Q: What does DFT-PBEsol give for FeTe (#225) (remark: not the ground state; doubtful)?
A: The average volume per atom is 19.5 Å^3/atom.
In the lab, FeTe (P63/mmc) shows a volume of 17.67 Å³/atom (diffraction).

Q: What does DFT-PBEsol give for Co$_{3}$Ga$_{2}$In$_{2}$ (#166) (-0.75% biaxial strain in the (10-10) plane)?
A: The average volume per atom is 14.5 Å^3/atom.

Q: What does r2SCAN+rVV10 give for NaCa$_{4}$Ta$_{3}$O$_{12}$ (#229)?
A: The average volume per atom is 12.8 Å^3/atom.

Task: estimate the HSE12+SOC result for LiHg$_{2}$AlSe$_{4}$ (#82).
Answer: average volume per atom 25.7 Å^3/atom

Q: What does PET-OMat-S (machine-learned potential) give for Ru7Ni3 (P-6m2)?
A: The average volume per atom is 13.0 Å^3/atom.

Q: What does MACE-MPA-0 (machine-learned potential) give for NiAs-type ScTe (-0.8% uniaxial strain along [11-20])?
A: The average volume per atom is 25.5 Å^3/atom.

Q: What does EAM (force field) give for CoCu (#164)?
A: The average volume per atom is 11.5 Å^3/atom.

Task: estimate the DFT-PBEsol result for Np$_{2}$Te$_{5}$ (#137) (+1.5% uniaxial strain along [110]).
Answer: average volume per atom 27.7 Å^3/atom